| Compound | Space group | Case | experiment | Theory | Remark | Result |
|---|---|---|---|---|---|---|
| half-Heusler titanium nickel stannide | F$\bar{4}$3m | biaxial ε$_∥$ = +2.25%, (001) plane | unstrained TiNiSn (F-43m): highest zone-centre phonon 255 cm⁻¹ (Raman spectroscopy) | DFT (LDA) | without LO-TO splitting | highest Γ-point phonon frequency 262 1/cm |
| cubic ordered Sc$_{0.5}$Ga$_{0.5}$N | Fd$\bar{3}$m | - | - | DFT-HSE06 | doubtful: it includes the strain energy of another functional's geometry | energy relative to the ordered P4/mmm structure -53.79 meV/atom |
| tetragonal thallium tetrafluoroaluminate | P4/mmm | uniaxial [001] strain of +1.5% | unstrained TlAlF4 (KAlF4 type, P4/mmm): a = 3.61, c = 6.37 Å; unstrained TlAlF4 (tetragonal, P4/mmm): density 6.09 g/cm³ | DFT-PBEsol | - | lattice constant a 3.638 angstrom; unit-cell edge length c 6.415 angstrom; ρ 6.012 g/cc; avg. NN distance r$_{NN}$ 1.992 angstrom; min. Al–1NN distance 1.793 angstrom; longest center-to-vertex distance in the Al coordination polyhedron 1.819 angstrom |
| trigonal PbSiC$_2$ | P3m1 | - | - | GW (G0W0@PBEsol) | - | calculated E$_g$ (direct) 1.379 eV |
| VWC2 | P-6m2 | +6.75% shear strain between [1-100] and [0001] | - | DFT-PBE | doubtful: it includes the strain energy of another functional's geometry | strain energy 21.67 meV/atom |
| CsCl-type ruthenium monoaluminide | - | - | - | revPBE | without LO-TO splitting | highest Γ-point phonon frequency 305 1/cm |
| trigonal ordered In$_{0.75}$Ga$_{0.25}$Se | P3m1 | +2% biaxial strain parallel to (0001), zero out-of-plane strain | - | r²SCAN+D4 | - | harmonic mean of the directional hole effective masses 0.161 m0 |
| cubic elemental selenium | Pm$\bar{3}$m | - | Se (P3121): bulk modulus 8.3 GPa (298 K) | SevenNet-l3i5 (machine-learned potential) | - | K$_0$ 77 GPa |
| hexagonal Ru$_9$Re | P$\bar{6}$m2 | - | - | GFN1-xTB (tight binding) | - | volume 14.2 Å3/atom |
| orthorhombic MoNbO$_5$ | Amm2 | - | - | DFT-PBEsol | - | volume 13.4 Å3/atom |
| PdAuAgIn | F-43m | - | - | MACE-MPA-0 (machine-learned potential) | - | ΔH$_f$ -0.23 eV per atom |
| CsCl-type CdEr | - | - | - | DFT-r2SCAN | - | average DOS within approximately ±0.2 eV of the Fermi level 1.807 states/eV per atom; avg. Fermi velocity v$_F$ 1.983 10⁵ m/s; DOS spin polarization near E$_F$ -63.80 %; highest spin magnetic moment among all atomic sites 2.725 μB |